We ran GGA-PBE on a (010) slab of TiVO4 (Cmmm, no. 65) (13.2 Å film) and found that its magnetic moment per atom is 0.17 Bohr magnetons per atom.

We ran GGA-PBE on gallium substituting for tin (Ga_{Sn}) (site 1 of 2) in ordered Sn0.2Si0.3Ge0.5 (Cm, no. 8) (1 in 6) (remark: doubtful) and found that its substitution energy is -0.25 eV.

When a (010) slab of ordered Hf0.5Ti0.5S2 (Pc, no. 7) (18.6 Å film) is calculated with r²SCAN, the ionization potential (IP) is 6.23 eV.

We ran LDA on a (100) slab of NiAl2 (C2/m, no. 12) (6.3 Å film) and found that its workfunction is 4.51 eV.

We ran LDA on FeCoPtNi (P4mm, no. 99) (remark: without LO-TO splitting) and found that its maximum zone-center phonon frequency (no LO-TO splitting) is 270 cm⁻¹.

When a (11-20) slab of Ti2ZrCN2 (P3m1, no. 156) (9.3 Å film) is calculated with r²SCAN, the workfunction is 3.06 eV.

When a 2D slab of WS2 (P63/mmc, no. 194) (2 layers) is calculated with HSE06@PBE, the computed band gap is 1.88 eV. Experimentally, WS2 (2H monolayer, P63/mmc) has an optical gap of 2.02 eV (monolayer, film, 80 K, photoluminescence).

We ran r²SCAN on InGa5P6 (P1, no. 1) and found that its cell parameter a is 3.906 Å, its lattice constant b is 6.780 Å and its c-axis lattice parameter is 10.34 Å.

We ran HSE06@PBE on a 2D slab of BiSbSeTe2 (C2/m, no. 12) (2 layers) and found that its E_vac − E_CBM is 4.31 eV.

When PbSi3Ge2Sn2 (Fmm2, no. 42) is calculated with PW91 (remark: doubtful: it includes the strain energy of another functional's geometry), the energy of mixing ΔE_mix (reference states: Si2GeSn and Pb2GeSn, both in space group Pmm2) is 53.99 meV/atom.

We ran GGA-PBEsol on a neutral Te-on-Se antisite in Ge4SSeTe2 (Pm) (under -1.5% of biaxial strain in the (010) plane (on the ordered crystal's own axes), 32-atom cell) and found that its mean outward NN displacement Δr around the defect is 0.077 Å and its largest host-atom relaxation distance is 0.147 Å.

When a (11-20) slab of NbVN2 (P-6m2, no. 187) (4.3 Å film) is calculated with PET-MAD-S 1.6 (machine-learned potential), the E_surf is 3.19 J/m².

When fcc Ni is calculated with GGA-PBE, the mean density of states in a window of roughly ±0.2 eV centred on E_F is 1.698 states/eV per atom, the average electron speed at the Fermi level is 2.772 10⁵ m/s, the spin polarization near E_F is -79.83 % and the maximum site-projected spin moment is 0.649 μ_B. Experimentally, it has an ordered moment of 0.6 μB (fcc, for Ni, 0 K, neutron diffraction).

When Ge substituting for Al in 2H-CuAlO2 (P63/mmc) (1 in 8) is calculated with GGA-PBE, the cell parameter a is 2.900 Å, the c-axis lattice parameter is 11.55 Å, the average bond length at the dopant site (6 nearest neighbors) is 1.979 Å and the ΔV_atom/V_atom is 2.449 %.

We ran GGA-PBEsol on arsenic substituting for silicon (As_{Si}) in TiPtSi (Pnma, no. 62) (25% As) (remark: doubtful) and found that its total magnetic moment per cell is 0.199 μ_B and its maximum site-projected spin moment is 0.040 μ_B.

When Cd3Br4Cl2 (P-1, no. 2) is calculated with LDA (VWN) (remark: doubtful), the reciprocal of the direction-averaged inverse hole effective mass is 1.163 m_0.